| Crystal | Space group | System | Functional | Remark | Result | experimental value |
|---|---|---|---|---|---|---|
| ZrAu₄ | Pnma, no. 62 | +1.12% shear, axes [100] and [010] | PBE | - | electronic density of states near the Fermi level (within about 0.4 eV) 0.335 states/eV per atom; E(ε) − E(0) 0.195 meV per atom; shear stress 0.314 GPa | - |
| hafnium orthosilicate | R-3m, no. 166 | +0.75% biaxial strain parallel to (0001) | PET-MAD-S 1.6 (machine-learned potential) | - | E(ε) − E(0) 1.069 meV per atom; average in-plane normal stress (+ tensile, − compressive) 0.997 GPa | - |
| In₂NP | Pmc2₁, no. 26 | +1% axial strain in the [100] direction | PBEsol | - | longest In–neighbour distance in the first coordination sphere 2.227 Å; average transverse strain -0.294 % | - |
| Ti2WN3 | Immm | - | AM05 | - | V/N 10 Å³ per atom | - |
| YSc₄GaN₆ | P4mm, no. 99 | -2% axial strain in the [001] direction | PBEsol | - | E(ε) − E(0) 3.354 meV per atom; uniaxial stress (tension positive) -4.615 GPa | - |
| Sr₂ZrRuO₆ | I4/m, no. 87 | -1% biaxial strain parallel to (001) | LDA | - | total magnetic moment per atom 0.2 μ_B/atom | - |
| Cd₂ZnO₃ | Immm, no. 71 | - | MACE-MPA-0 (machine-learned potential) | - | G_Hill 47.36 GPa; polycrystalline Young's modulus (Hill) 127.3 GPa | - |
| Mo6PbSe4S4 | P-1 | +1% biaxial strain in the (001) plane, other dimensions held | PBE | doubtful: the average over energy may be far from the value at the Fermi level itself, and can even change the other way | electronic density of states near the Fermi level (within about 0.4 eV) 0.454 states/eV per atom | - |
| Ti₂Mo₉Cu | C2/m, no. 12 | - | PBEsol | - | d_min(Ti–first shell) 2.655 Å; longest Ti–neighbour distance in the first coordination sphere 3.181 Å | - |
| Pb₂Si₃C₅ | R3m, no. 160 | - | PET-OMAD-S (machine-learned potential) | - | V/N 13 Å³ per atom | - |
| RuCo₃Si₄ | R3, no. 146 | -1.5% axial strain in the [1-100] direction | SevenNet-0 (machine-learned potential) | - | V/N 11 Å³ per atom | - |
| SrCa₂V₂O₇ | Cmcm, no. 63 | - | PBE+U | - | total magnetic moment per atom 0.0 μ_B/atom | - |
| Rb₂SiBrI₅ | I4mm, no. 107 | - | B3LYP | - | calculated VBM–CBM gap 1.3 eV | - |
| orthorhombic CrVO4 | Cmcm | -0.5% uniaxial strain along [001] | PET-OMat-S (machine-learned potential) | - | V/N 12 Å³ per atom | unstrained CrVO4 (Cmcm): volume 11.38 Å³/atom (diffraction) |
| V2WMoS8 | Pmm2 | -0.75% biaxial strain in the (010) plane | PBE+D3(BJ) | doubtful | electronic density of states near the Fermi level (within about 0.4 eV) 0.457 states/eV per atom | - |
| Hf₂ZrTi₃N₆ | Cm, no. 8 | - | MACE-MPA-0 (machine-learned potential) | - | bulk modulus 259 GPa | - |